First-principles data

DFT (PBEsol) predicts that KYS2 in R-3m (+0.75% biaxial strain in the (0001) plane) has a unit-cell edge length a of 4.021 Å, a unit-cell parameter c of 21.60 Å, a crystal density of 3.164 g/cm3, a mean nearest-neighbor separation of 2.847 Å, a shortest S nearest-neighbour distance of 2.743 Å and a d_max from S to its first coordination shell of 2.743 Å. Experimentally, unstrained KYS2 (α-NaFeO2 type, R-3m) has a = 4.022, c = 21.85 Å.
DFT (PBEsol) predicts that face-centered cubic Ti has a unit-cell edge length a of 4.048 Å, a crystal density of 4.793 g/cm3 and a mean nearest-neighbor separation of 2.862 Å. Experimentally, Ti (P63/mmc) has a density of 4.5 g/cm³ (wire). Experimentally, Ti (fcc, Fm-3m) has a = 4.116 Å (film, nanostructure, nanocrystalline, ECR plasma sputtered on NaCl, X-ray and electron diffraction).
DFT (PBEsol) gives cubic LuH2 a unit-cell edge length a of 4.958 Å, a crystal density of 9.647 g/cm3 and a mean nearest-neighbor separation of 2.147 Å. As measured, it has a = 5.033 Å (fluorite type) and a density of 9.22 g/cm³ (fluorite).
DFT (PBEsol) gives NbSiC2 in P3m1 a unit-cell edge length a of 3.194 Å, a unit-cell parameter c of 5.503 Å, a crystal density of 4.951 g/cm3 and a mean nearest-neighbor separation of 1.951 Å.
DFT (PBEsol) gives B2 ScRu in Pm-3m a unit-cell edge length a of 3.165 Å, a crystal density of 7.646 g/cm3, a mean nearest-neighbor separation of 2.741 Å and a Sc–neighbour distance averaged over the 8 closest atoms of 2.741 Å. As measured, it has a = 3.203 Å (experimental lattice constant quoted from earlier work) and a density of 7.4 g/cm³ (B2).
DFT (PBEsol) predicts that CdZnSeTe in P3m1 has a unit-cell edge length a of 4.264 Å, a unit-cell parameter c of 7.130 Å, a crystal density of 5.684 g/cm3 and a mean nearest-neighbor separation of 2.587 Å.
DFT (PBEsol) gives AuIn2 in Fm-3m a unit-cell edge length a of 6.523 Å, a crystal density of 10.21 g/cm3, a mean nearest-neighbor separation of 2.825 Å, a shortest In nearest-neighbour distance of 2.825 Å and a d_max from In to its first coordination shell of 2.825 Å. Measurements on it find a = 6.51 Å (CaF2 type) and a density of 10.3 g/cm³.
DFT (PBEsol) gives body-centered cubic Mo (at 7.5 GPa) a unit-cell edge length a of 3.103 Å, a crystal density of 10.66 g/cm3, a mean nearest-neighbor separation of 2.687 Å, a shortest Mo nearest-neighbour distance of 2.687 Å, a d_max from Mo to its first coordination shell of 2.687 Å and a relative volume change of -2.493 %. As measured, Mo (bc cubic, Im-3m) at ambient pressure has a density of 10.2 g/cm³ (293 K). As measured, Mo (bcc, Im-3m) at ambient pressure has a = 3.147 Å (polycrystal, 298 K, sintered bar and arc-cast ingot, polished section).
DFT (PBEsol) predicts that LiNbO2 in P63/mmc has a unit-cell edge length a of 2.892 Å, a unit-cell parameter c of 10.39 Å, a crystal density of 5.818 g/cm3, a mean nearest-neighbor separation of 2.110 Å, a shortest O nearest-neighbour distance of 2.105 Å and a d_max from O to its first coordination shell of 2.126 Å. Experimentally, it has a = 2.9, c = 10.46 Å (experimental value quoted from earlier work).
DFT (PBEsol) gives Be in P63/mmc (+2.4% uniaxial strain along [0001]) a unit-cell edge length a of 2.252 Å, a unit-cell parameter c of 3.650 Å, a crystal density of 1.867 g/cm3, a mean nearest-neighbor separation of 2.241 Å, a shortest Be nearest-neighbour distance of 2.241 Å and a d_max from Be to its first coordination shell of 2.252 Å. Experimentally, unstrained Be (hcp, P63/mmc) has a = 2.285, c = 3.583 Å. Experimentally, unstrained Be (α, P63/mmc) has a density of 1.85 g/cm³.
DFT (PBEsol) predicts that ScAlN2 in P-4m2 has a unit-cell edge length a of 3.252 Å, a unit-cell parameter c of 4.644 Å, a crystal density of 3.378 g/cm3, a mean nearest-neighbor separation of 1.967 Å, a shortest Al nearest-neighbour distance of 1.933 Å and a d_max from Al to its first coordination shell of 1.933 Å.
DFT (PBEsol) predicts that YScAlN3 in P3m1 has a unit-cell edge length a of 3.180 Å, a unit-cell parameter c of 7.701 Å, a crystal density of 4.996 g/cm3, a mean nearest-neighbor separation of 2.209 Å, a shortest N nearest-neighbour distance of 2.141 Å and a d_max from N to its first coordination shell of 2.341 Å.
DFT (PBEsol) gives rutile SnO2 (-3% biaxial strain in the (001) plane) a unit-cell edge length a of 4.628 Å, a unit-cell parameter c of 3.291 Å, a crystal density of 7.103 g/cm3, a mean nearest-neighbor separation of 2.010 Å, a shortest O nearest-neighbour distance of 2.010 Å and a d_max from O to its first coordination shell of 2.073 Å. In the lab, unstrained SnO2 (P42/mnm) shows a = 4.737, c = 3.185 Å (diffraction) and a density of 6.95 g/cm³ (298 K).
r2SCAN meta-GGA predicts that α-GeTe in R3m (-2% uniaxial strain along [1-100]) has a unit-cell edge length a of 4.130 Å, a unit-cell parameter c of 11.14 Å, a crystal density of 5.986 g/cm3, a mean nearest-neighbor separation of 2.784 Å, a shortest Ge nearest-neighbour distance of 2.784 Å and a d_max from Ge to its first coordination shell of 3.312 Å. Experiment gives unstrained GeTe (rhombohedral, R3m) a = 4.156, c = 10.663 Å. Experiment gives unstrained GeTe (rhombohedral, low-temperature, R3m) a density of 6.2 g/cm³ (experimental density).
DFT (PBEsol) gives rock-salt LiH (at 20 GPa) a unit-cell edge length a of 3.581 Å, a crystal density of 1.150 g/cm3, a mean nearest-neighbor separation of 1.790 Å, a shortest H nearest-neighbour distance of 1.790 Å, a d_max from H to its first coordination shell of 1.790 Å and a relative volume change of -26.79 %. Measurements on LiH (cF8, Fm-3m) at ambient pressure find a = 4.09 Å. Measurements on LiH (rock-salt, Fm-3m) at ambient pressure find a density of 0.8 g/cm³.
DFT (PBEsol) gives fluorite-type SrCl2 (at 1 GPa) a unit-cell edge length a of 6.857 Å, a crystal density of 3.265 g/cm3, a mean nearest-neighbor separation of 2.969 Å, a shortest Sr nearest-neighbour distance of 2.969 Å, a d_max from Sr to its first coordination shell of 2.969 Å and a relative volume change of -2.454 %. In the lab, SrCl2 (Fm-3m) at ambient pressure shows a density of 3.05 g/cm³ (given as specific gravity). In the lab, SrCl2 (fluorite, Fm-3m) at ambient pressure shows a = 6.974 Å.
r2SCAN+D3(BJ) predicts that B2NP in Cm (-0.75% uniaxial strain along [010]) has a unit-cell edge length a of 5.747 Å, a b-axis length of 2.737 Å, a unit-cell parameter c of 4.955 Å, a crystal density of 2.897 g/cm3, a mean nearest-neighbor separation of 1.607 Å and a shortest N nearest-neighbour distance of 1.506 Å.
DFT (PBEsol) gives AlB2P2As in I-4m2 a unit-cell edge length a of 3.438 Å, a unit-cell parameter c of 15.22 Å, a crystal density of 3.425 g/cm3 and a mean nearest-neighbor separation of 2.082 Å.
DFT (PBEsol) gives hcp Ag in P63/mmc (-0.5% biaxial strain in the (0001) plane) a unit-cell edge length a of 2.857 Å, a unit-cell parameter c of 4.701 Å, a crystal density of 10.78 g/cm3, a mean nearest-neighbor separation of 2.857 Å, a shortest Ag nearest-neighbour distance of 2.857 Å and a d_max from Ag to its first coordination shell of 2.872 Å. Measurements on unstrained Ag (Fm-3m) find a density of 10470 kg/m³ (298 K). Measurements on unstrained Ag (P63/mmc) find a = 2.93, c = 4.79 Å (diffraction).
DFT (PBEsol) gives Hf2Ge in I4/mcm (-2.4% biaxial strain in the (001) plane) a unit-cell edge length a of 6.398 Å, a unit-cell parameter c of 5.325 Å, a crystal density of 13.09 g/cm3, a mean nearest-neighbor separation of 2.727 Å, a shortest Ge nearest-neighbour distance of 2.663 Å and a d_max from Ge to its first coordination shell of 2.760 Å. In the lab, unstrained Hf2Ge (CuAl2 type, I4/mcm) shows a = 6.58, c = 5.37 Å.
r2SCAN meta-GGA predicts that wurtzite CdTe (at 6 GPa) has a unit-cell edge length a of 4.450 Å, a unit-cell parameter c of 7.343 Å, a crystal density of 6.329 g/cm3, a mean nearest-neighbor separation of 2.735 Å, a shortest Te nearest-neighbour distance of 2.735 Å and a d_max from Te to its first coordination shell of 2.735 Å. Measurements on CdTe (P63mc) at ambient pressure find a = 4.57, c = 7.47 Å. Measurements on CdTe (wurtzite, P63mc) at ambient pressure find a density of 5.9 g/cm³ (300 K).
r2SCAN meta-GGA predicts that WAlN2 in P3m1 has a unit-cell edge length a of 2.976 Å, a unit-cell parameter c of 5.770 Å, a crystal density of 8.964 g/cm3 and a mean nearest-neighbor separation of 1.894 Å.
DFT (PBEsol) gives InAlP2 in P3m1 (-0.8% biaxial strain in the (0001) plane) a unit-cell edge length a of 3.967 Å, a unit-cell parameter c of 6.615 Å, a crystal density of 3.752 g/cm3, a mean nearest-neighbor separation of 2.405 Å, a shortest In nearest-neighbour distance of 2.490 Å and a d_max from In to its first coordination shell of 2.545 Å.
DFT (PBEsol) gives fluorite-type CoSi2 in Fm-3m (at 8 GPa) a unit-cell edge length a of 5.246 Å, a crystal density of 5.297 g/cm3, a mean nearest-neighbor separation of 2.271 Å, a shortest Si nearest-neighbour distance of 2.271 Å, a d_max from Si to its first coordination shell of 2.271 Å and a relative volume change of -3.721 %. When CoSi2 (Fm-3m) at ambient pressure is measured, a = 5.365 Å (diffraction) and the density is 4.9 g/cm³ (300 K).
DFT (PBEsol) gives zinc-blende BP in F-43m (+2% uniaxial strain along [111]) a unit-cell edge length a of 4.546 Å, a crystal density of 2.956 g/cm3, a mean nearest-neighbor separation of 1.962 Å, a shortest P nearest-neighbour distance of 1.962 Å, a d_max from P to its first coordination shell of 1.987 Å and an average strain perpendicular to the loading direction of -0.176 %. Measurements on unstrained BP (F-43m) find a = 4.54 Å (300 K). Measurements on unstrained BP (cubic, F-43m) find a density of 2.97 g/cm³ (theoretical density).
DFT (PBEsol) predicts that Hf2Pd in I4/mmm (-1% biaxial strain in the (001) plane) has a unit-cell edge length a of 3.226 Å, a unit-cell parameter c of 10.78 Å, a crystal density of 13.71 g/cm3, a mean nearest-neighbor separation of 2.846 Å, a shortest Pd nearest-neighbour distance of 2.846 Å and a d_max from Pd to its first coordination shell of 2.846 Å. When unstrained Hf2Pd (I4/mmm) is measured, a = 3.251, c = 11.061 Å (X-ray powder diffraction).
DFT (PBEsol) gives CsAu in Pm-3m (at 3 GPa) a unit-cell edge length a of 3.965 Å, a crystal density of 8.788 g/cm3, a mean nearest-neighbor separation of 3.434 Å, a shortest Cs nearest-neighbour distance of 3.434 Å, a d_max from Cs to its first coordination shell of 3.434 Å and a relative volume change of -12.78 %. In the lab, CsAu (CsCl type, Pm-3m) at ambient pressure shows a density of 7.065 g/cm³. In the lab, CsAu (Pm-3m) at ambient pressure shows a = 4.263 Å (X-ray diffraction).
DFT (PBEsol) gives Sc2AlN3 in I4/mmm a unit-cell edge length a of 3.095 Å, a unit-cell parameter c of 12.96 Å, a crystal density of 4.251 g/cm3 and a mean nearest-neighbor separation of 2.092 Å.
DFT (PBEsol) gives Li2AuSn in F-43m (at 16 GPa) a unit-cell edge length a of 6.099 Å, a crystal density of 9.650 g/cm3, a mean nearest-neighbor separation of 2.641 Å, a shortest Sn nearest-neighbour distance of 2.641 Å, a d_max from Sn to its first coordination shell of 2.641 Å and a relative volume change of -14.94 %. In experiments on Li2AuSn (F-43m) at ambient pressure, a = 6.438 Å (diffraction).
DFT (PBEsol) gives hexagonal InGaO3 in P63/mmc (-1.6% uniaxial strain along [0001]) a unit-cell edge length a of 3.346 Å, a unit-cell parameter c of 11.87 Å, a crystal density of 6.709 g/cm3, a mean nearest-neighbor separation of 1.986 Å, a shortest Ga nearest-neighbour distance of 1.932 Å and a d_max from Ga to its first coordination shell of 1.940 Å. Experiment gives unstrained InGaO3 (P63/mmc) a = 3.31, c = 12.039 Å (diffraction).
DFT (PBEsol) gives Ba in Im-3m a unit-cell edge length a of 4.879 Å, a crystal density of 3.927 g/cm3 and a mean nearest-neighbor separation of 4.225 Å. Measurements on Ba (Im-3m) find a = 5.03 Å (bcc) and a density of 3594 kg/m³, or 3.594 g/cm³ (bcc).
DFT (PBEsol) predicts that Ca2PI in R-3m (-0.8% biaxial strain in the (11-20) plane) has a unit-cell edge length a of 4.227 Å, a unit-cell parameter c of 21.81 Å, a crystal density of 3.491 g/cm3, a mean nearest-neighbor separation of 2.933 Å, a shortest Ca nearest-neighbour distance of 2.809 Å and a d_max from Ca to its first coordination shell of 2.823 Å. Measurements on unstrained Ca2PI (R-3m) find a = 4.31, c = 22.19 Å (diffraction).